crystal & symmetry & system & method & remark & result & experiment \\
\hline
WMoSe4 & Cm & sheet, 1 layer & HSE06@PBE & - & VBM depth below vacuum 5.34 eV & - \\
SnRb$_2$Br$_3$Cl$_3$ & Fmm2 & neutral Cl$_{\mathrm{i}}$ center, periodic cell with 36 atoms & HSE06 & doubtful & calculated width of the largest electronic gap close to E$_F$ 1.621 eV & undoped SnRb2Br3Cl3 (alloy, Fm-3m): optical gap 3.14 eV (diffuse reflectance) \\
Zr$_3$CN & R-3 & (0001) slab, slab thickness = 10.5 Å & GGA-PBEsol & - & work function φ 4.63 eV & - \\
CrZnTe2 & R-3m, No. 166 & - & LDA & not the ground state; doubtful: it includes the strain energy of another functional's geometry & formation energy from the elements 0.07 eV/atom & - \\